Computed values

| Crystal | Space group | Case | Theory | Result | measured |
|---|---|---|---|---|---|
| Ga2Al3N5 | R3m | at 4 GPa | revPBE0 | theoretical band gap 5.1 eV | Al0.6Ga0.4N (alloy, wurtzite, P63mc): band gap 4.72 eV (film, 295 K, optical transmission) |
| Sb2S2Te | R-3m | - | PBEsol+D3 | elastic constant C13 40.36 GPa; elastic constant C33 72.66 GPa; elastic constant C44 51.84 GPa; Poisson's ratio (Hill average) 0.260 | - |
| BaSrPd4Sn4 | P-1, no. 2 | - | PBEsol+DMFT | largest lasting moment of a d shell in the paramagnet 0.017 μB; largest instantaneous moment of a d shell 0.629 μB; mass enhancement of the quasiparticles 1.006 | - |
| Mg3O2Se | Cc, no. 9 | - | PBEsol | mean electronic relative permittivity 4.399; long-wavelength refractive index (mean over directions) 2.097 | - |
| Al2GeS | I-42d, no. 122 | -1% biaxial strain in the (110) plane | HSE06 | lattice constant a 5.560 Å; lattice constant c 11.21 Å; density 3.040 g/cm³; mean distance to the nearest neighbour 2.407 Å; shortest distance from Ge to its first shell of neighbours 2.412 Å; longest distance from Ge to its first shell of neighbours 2.420 Å | - |
| Ti2Ag | I4/mmm | - | AM05 | volume 17 Å³/atom | - |
| Sc2HfN3 | I4/mmm, no. 139 | - | SevenNet-l3i5 (machine-learned potential) | shear modulus (Hill average) 137.3 GPa; Young's modulus (Hill average) 343.5 GPa; elastic constant C11 398.0 GPa; elastic constant C12 154.8 GPa; elastic constant C13 122.6 GPa; elastic constant C33 472.3 GPa | - |
| BaSrBiVO6 | R3, no. 146 | on the lattice of BaSrBiSbO6 | LC-ωPBE | theoretical band gap 8.1 eV | - |